DFT results

With r²SCAN, we obtain for NdOI in P4/nmm, #129 a theoretical band gap of 0.00 eV.
Calculations on L12 LaPd3 in Pm-3m (-1% biaxial strain in the (001) plane) with PET-MAD-S 1.6 (machine-learned potential) (remark: without LO-TO splitting) yield a highest optical phonon frequency at Γ of 155 cm^-1.
Calculations on La3Sc2P5 in C2/m, #12 (at 6 GPa) with GGA-PBEsol yield an atomic volume of 21.7 Å3/atom.
Calculations on Tb2BiO2 in I4/mmm, #139 (-1.5% biaxial strain in the (100) plane) with GGA-PBE yield a cell length c of 13.45 Å, a ρ_calc of 9.002 g/cm³, an average nearest-neighbor distance ⟨d_NN⟩ of 2.506 Å, a shortest bond length from O to its first coordination sphere of 2.241 Å, a largest O–ligand distance in the first coordination shell of 2.264 Å and a relative change in the (100) interplanar spacing of 1.116 %. Experiment gives unstrained Tb2BiO2 (ThCr2Si2 type, I4/mmm) a = 3.896, c = 13.317 Å.
Calculations on ThCr2Si2-type SrPd2Sb2 with r²SCAN yield an electronic density of states near the Fermi level (within about 0.2 eV) of 0.365 states/eV per atom.
Calculations on GeSn2C2 in R3m, #160 with LDA yield a formation energy per atom of 0.73 eV/atom.
Calculations on ordered AlAs0.75Sb0.25 in R3m, #160 with GGA-PBE yield a frequency of the lowest Γ-point optical mode (negative values denote imaginary frequencies) of 48.33 cm^-1.
Calculations on NaYAsBr in R3m, #160 (+2% biaxial strain in the (0001) plane, other dimensions held) with HSE yield a theoretical band gap of 2.92 eV.
With GGA-PBE, we obtain for Ge2STe in Cm (-2% biaxial strain in the (001) plane) an atomic volume of 24.5 Å3/atom.
Calculations on Ru2PtNi in P3m1, #156 with LDA yield an electronic density of states near the Fermi level (within about 0.2 eV) of 1.279 states/eV per atom and a ⟨v_F⟩ of 3.183 10⁵ m/s.
With SevenNet-0 (machine-learned potential), we obtain for BaY2FeO5 in Immm, #71 an atomic volume of 14.5 Å3/atom.
Calculations on B2 AuZn in Pm-3m, #221 with GGA-PBEsol yield an electronic density of states near the Fermi level (within about 0.2 eV) of 0.234 states/eV per atom, a G_Hill of 23.23 GPa, a VRH-averaged elastic modulus E of 66.21 GPa, a c11 of 152.6 GPa, a c12 of 144.2 GPa and a c44 of 58.76 GPa. In experiments on it, the C11 is 141.8 GPa (single crystal, ultrasonic pulse echo), the C12 is 126.3 GPa (single crystal, ultrasonic pulse echo) and the C44 is 66.6 GPa (single crystal, 0 K, resonant ultrasound spectroscopy).
With r²SCAN, we obtain for ordered ZnSe0.2Te0.8 in Imm2, #44 a theoretical band gap of 1.58 eV.
Calculations on HfCo6Ge6 in P6/mmm with GGA-PBE yield a lattice parameter along the a axis of 5.054 Å and a cell length c of 7.771 Å.
Calculations on TiFe5O8 in R-3m, #166 with PBE+U yield a formation energy per atom of -2.01 eV/atom.
With GGA-PBEsol, we obtain for La2PbSnS6 in P21/c, #14 (-1.2% uniaxial strain along [100]) an atomic volume of 24.4 Å3/atom.